Simulation summary

With MACE-MPA-0+D3(BJ) (machine-learned potential), we obtain for Cd1 S2 Te3 Zn4 (space group R3m, no. 160) an enthalpy of formation of -0.51 eV/atom. With LDA (VWN), we obtain for Ag1 Se2 Y1 (space group P$\bar{3}$m1, no. 164) a directionally averaged hole effective mass (harmonic mean) of 0.277 m0. Calculations on Al1 Bi1 In3 P3 (space group R3m, no. 160) with PET-OMAD-S (machine-learned potential) yield a frequency of the lowest Γ-point optical mode (negative values denote imaginary frequencies) of 39.52 cm-1, an isotropic average of the lattice thermal conductivity tensor at room temperature of 7.716 W/m-K, a lattice thermal conductivity perpendicular to the c axis at room temperature of 6.889 W/m-K, a c-axis phonon thermal conductivity κ$_{ph}$ at room temperature of 9.371 W/m-K and a κ$_{l}$,avg (300 K, no isotope scattering) of 7.727 W/m-K. With DFT-PBEsol, we obtain for NbSi4C2Ge3 (space group Imm2) a frequency of the lowest Γ-point optical mode (negative values denote imaginary frequencies) of 78.36 cm-1. Calculations on Nb2 S4 Se4 Ti1 Zr1 (space group C2/m, no. 12) with r²SCAN+D3(BJ) yield a density of states N(E) averaged over approximately E$_{F}$ ± 0.4 eV of 0.469 states/eV per atom. With MACE-MPA-0 (machine-learned potential), we obtain for MgIr2 (space group Fd-3m) a polycrystalline shear modulus in the Voigt-Reuss-Hill approximation of 57.72 GPa, a VRH Young's modulus of 156.1 GPa, a C11 of 229.0 GPa, a C12 of 148.8 GPa, a C44 of 73.70 GPa and a Hill-averaged Poisson ratio of 0.352. Calculations on Fr2WOCl5 (space group I4mm) (at 8 GPa) with DFT-HSE06 yield a calculated energy gap of 0.00 eV. Calculations on beta-Mg$_{2}$P$_{2}$O$_{7}$ with DFT-PBEsol yield a calculated smallest direct gap of 5.632 eV. Calculations on Al2 As2 In1 P1 (space group Imm2, no. 44) (under 2 GPa pressure) with TPSSh yield a calculated energy gap of 2.07 eV. Calculations on Al1 Ni2 Pd1 (space group P4/mmm, no. 123) with DFT-r2SCAN yield a total magnetic moment per atom of 0.21 μB per atom. Calculations on Al3 Ga1 N4 (space group R3m, no. 160) (in the unit cell of InAl$_{3}$N$_{4}$) with r²SCAN+D3(BJ) yield a calculated energy gap of 3.07 eV. In experiments on Al3 Ga1 N4 (alloy, P63mc), the band gap is 5.2 eV (film, doped, 295 K, photoluminescence). With DFT-r2SCAN, we obtain for Pb1 S1 Se1 Sn1 (space group P2/m, no. 10) (+0.8% isotropic strain within the (010) plane) a maximum distance from S to its first-shell neighbors of 3.058 Å and an ε$_{zz}$ (z normal to the (010) plane) of -0.608 %. With DFT-PBEsol, we obtain for As1 Ba1 Ge1 Ru2 (space group I4mm, no. 107) a ρλ figure of merit for basal-plane transport of 27.67 10⁻¹⁶ Ω m², a ρ$_{0}$ × λ (∥ c) of 12.76 10⁻¹⁶ Ω m², a Hill-averaged Poisson ratio of 0.228, a longitudinal acoustic velocity (polycrystalline average) of 4.291 km/s, a transverse acoustic velocity v$_{T}$ in polycrystalline form of 2.546 km/s and an elastic Debye temperature θ$_{D}$ of 308.1 K. Calculations on Cl6 Hg1 Na2 Pb1 (space group R3, no. 146) with DFT-HSE06 yield a conduction-band effective mass of 0.84 m0. With HISS, we obtain for C2 Ge1 Si5 (space group I$\bar{4}$, no. 82) a volume per atom of 14.5 Å³ per atom. Calculations on O6 P1 Sb1 Sr1 (space group P312, no. 149) with DFT-r2SCAN yield a static relative permittivity of 9.4. Calculations on Ta3NbCN3 (space group Pm) with PBEsol+DMFT yield a highest long-lived on-site d-electron moment in the paramagnetic (PM) phase of 0.063 μB, a largest instantaneous d-shell magnetic moment of 1.604 μB and a quasi-particle mass in units of the bare band mass of 1.022. Calculations on Hf4 Se1 Te3 (space group C2, no. 5) with N12-SX yield a volume per atom of 22.2 Å³ per atom. With DFT (LDA), we obtain for C1 Mo1 V1 (space group I$\bar{4}$2d, no. 122) a density of states N(E) averaged over approximately E$_{F}$ ± 0.4 eV of 0.701 states/eV per atom. Calculations on Na2S3 (space group Fdd2) with PET-OMat-S (machine-learned potential) yield a volume per atom of 27.0 Å³ per atom. With DFT-PBEsol, we obtain for B1 Ga2 P3 (space group I$\bar{4}$m2, no. 119) a frequency of the lowest Γ-point optical mode (negative values denote imaginary frequencies) of 94.37 cm-1. With optPBE-vdW, we obtain for As1 Ga3 Sb2 (space group P3m1, no. 156) a volume per atom of 28.3 Å³ per atom. Calculations on Ir1 Li1 Si1 Zr1 (space group F$\bar{4}$3m, no. 216) with DFT-PBEsol yield a frequency of the lowest Γ-point optical mode (negative values denote imaginary frequencies) of 193.7 cm-1, an isotropic average of the lattice thermal conductivity tensor at room temperature of 9.636 W/m-K and a κ$_{l}$,avg (300 K, no isotope scattering) of 9.844 W/m-K. With PBEsol+D3, we obtain for Al1 As1 Se1 Zn1 (space group R3m, no. 160) a calculated energy gap of 1.44 eV. Calculations on Sr2ScSbO6 (space group I4/m) with DFT (LDA) yield a conduction-band effective mass of 0.60 m0. With SCAN, we obtain for Ag1 O2 Sr1 (space group Cmmm, no. 65) a calculated energy gap of 0.00 eV. With HSE06+D3(BJ), we obtain for Au1 S3 Sb1 (space group Cmc2$_{1}$, no. 36) (remark: doubtful) a conduction-band effective mass of 0.56 m0. Calculations on In1 O1 P1 Se2 Te1 (space group P1, no. 1) with DFT (LDA) yield a directionally averaged hole effective mass (harmonic mean) of 1.025 m0. With DFT-r2SCAN, we obtain for Ge1 Mn1 Zn1 (space group P4/nmm, no. 129) (remark: not the ground state; without LO-TO splitting) a maximum zone-center phonon frequency (no LO-TO splitting) of 253 cm-1. Calculations on Cd4 Mg1 Se5 (space group R3m, no. 160) (-2.4% isotropic strain within the (0001) plane) with r²SCAN+D3(BJ)-ATM yield a volume per atom of 27.2 Å³ per atom. With MS-PBEl, we obtain for MgSiO3 (space group Pm-3m) a volume per atom of 8.7 Å³ per atom. Experiment gives MgSiO3 (Pbca) a volume of 10.39 Å³/atom (diffraction). Calculations on As1 Zn1 (space group Pbca, no. 61) (-1.6% strain applied along the [010] axis) with DFT-r2SCAN yield a volume per atom of 19.3 Å³ per atom. Measurements on unstrained As1 Zn1 (Pbca) find a volume of 19.46 Å³/atom (100 K, diffraction).